PET-MAD-S 1.6 (machine-learned potential) predicts that Cu4SbAs (space group P4mm, tetragonal) has an average volume per atom of 15.1 A^3/atom.
LDA predicts that IrNiGeSi (space group Pmc21) (+2.4% uniaxial strain along [001]) has an average volume per atom of 13.5 A^3/atom.
PBEsol gives HgSnS2 (space group P4/mmm, tetragonal) an average volume per atom of 21.8 A^3/atom.
PET-OMAD-S (machine-learned potential) predicts that NaCu4Sb2 (space group R-3m, rhombohedral) has an average volume per atom of 18.5 A^3/atom.
r2SCAN gives Fe3P (space group I-4) an average volume per atom of 11.4 A^3/atom.
PW91 gives RbLiCd2Cl6 (space group P4/mmm) (at 3 GPa) an average volume per atom of 26.1 A^3/atom.
PET-MAD-S 1.6 (machine-learned potential) predicts that WTi3O8 (space group P2/m) (at 5 GPa) has an average volume per atom of 10.4 A^3/atom.
PBE+U gives NaYCr3O8 (space group P3m1, trigonal) an average volume per atom of 12.0 A^3/atom.
LDA gives PbCdTe2 (space group P3m1, trigonal) an average volume per atom of 38.2 A^3/atom.
PBEsol gives InGaAl2Sb4 (space group Pmm2, orthorhombic) (external pressure of 1 GPa) an average volume per atom of 29.8 A^3/atom.
PET-OMat-S (machine-learned potential) gives BiRu2AlO6 (space group R3) an average volume per atom of 11.6 A^3/atom.
PBE predicts that BaSrLaRuO6 (space group R3, rhombohedral) ((0001) biaxial strain, ε = -1.5%) has an average volume per atom of 15.4 A^3/atom.
LDA predicts that rutile SnO2 (space group P42/mnm) (-1.5% uniaxial strain along [001]) has an average volume per atom of 12.1 A^3/atom. As measured, unstrained SnO2 (P42/mnm) has a volume of 11.92 Å³/atom (diffraction).
PBE gives C54 TiSi2 (space group Fddd) (+2.4% uniaxial strain along [010]) an average volume per atom of 14.5 A^3/atom. Measurements on unstrained TiSi2 (Fddd) find a volume of 14.14 Å³/atom (diffraction).
CHGNet 0.3.0 (machine-learned potential) predicts that Mo2O3S3 (space group C2/m) (remark: doubtful: it relaxed to a cell whose proportions differ from the given one's by over 8%) has an average volume per atom of 20.7 A^3/atom.
PBEsol predicts that AgIn (space group P3m1) (+2.4% biaxial strain in the (0001) plane) has an average volume per atom of 20.7 A^3/atom.
PBE+U gives Li5CrSi2O8 (space group C2, monoclinic) an average volume per atom of 10.9 A^3/atom.
PBEsol predicts that wurtzite ZnTe (space group P63mc, hexagonal) ((0001) biaxial strain, ε = +1.5%) has an average volume per atom of 28.6 A^3/atom. In the lab, unstrained ZnTe (P63mc) shows a volume of 27.59 Å³/atom (diffraction).
PW91 predicts that YScAs2 (space group P4/mmm) has an average volume per atom of 22.7 A^3/atom.
PBE gives Mg2GaAl3O8 (space group C2/m, monoclinic) ((100) biaxial strain, ε = -1.6%) an average volume per atom of 9.6 A^3/atom.
SCAN gives MgZnSe2 (space group R-3m, rhombohedral) an average volume per atom of 19.6 A^3/atom.
PET-OMAD-S (machine-learned potential) predicts that Ta2ZnSn (space group Pmmm, orthorhombic) ((001) biaxial strain, ε = -0.8%) has an average volume per atom of 17.2 A^3/atom.
r2SCAN predicts that NaSb (space group F-43m, cubic) has an average volume per atom of 41.9 A^3/atom. In experiments on NaSb (P21/c), the volume is 29.80 Å³/atom (diffraction).
LDA gives SnGeS2 (space group Pmn21) (at 2 GPa) an average volume per atom of 20.3 A^3/atom.
PBE predicts that Mg14SiBi (space group Amm2, orthorhombic) ((001) biaxial strain, ε = -0.75%) has an average volume per atom of 22.5 A^3/atom.
CHGNet 0.3.0 (machine-learned potential) gives α-quartz SiO2 (space group P3221) an average volume per atom of 13.8 A^3/atom. Measurements on it find a volume of 12.62 Å³/atom (diffraction).
PET-OMat-S (machine-learned potential) predicts that In4GaSb5 (space group R3m, rhombohedral) has an average volume per atom of 35.3 A^3/atom.
PET-OMat-S (machine-learned potential) predicts that Heusler Co2VSi has an average volume per atom of 11.4 A^3/atom.
AM05 predicts that AgCu2Br3 (space group Cmcm, orthorhombic) (remark: doubtful: it relaxed to a cell whose proportions differ from the given one's by over 8%) has an average volume per atom of 28.6 A^3/atom.
PET-OMAD-S (machine-learned potential) gives TiGaAl (space group I41md) (+3% uniaxial strain along [001]) an average volume per atom of 15.5 A^3/atom.
MACE-MPA-0+D3(BJ) (machine-learned potential) predicts that InAlO3 (space group P63/mmc, hexagonal) has an average volume per atom of 11.0 A^3/atom.
PBEsol predicts that L12 ScAl3 (space group Pm-3m, cubic) has an average volume per atom of 16.8 A^3/atom.